Computed values

HgTe (mercury(II) telluride) (I-4m2)
functional: PET-OMat-S (machine-learned potential)
V/N: 29 Å3/atom
lab value: HgTe (F-43m): volume 33.70 Å³/atom (diffraction)